Pd3TlH (Pm-3m): theory against experiment

Lattice constant a
- calculated, r2SCAN: 4.097 Å
- measured: 4.063 Å (X-ray and neutron powder diffraction)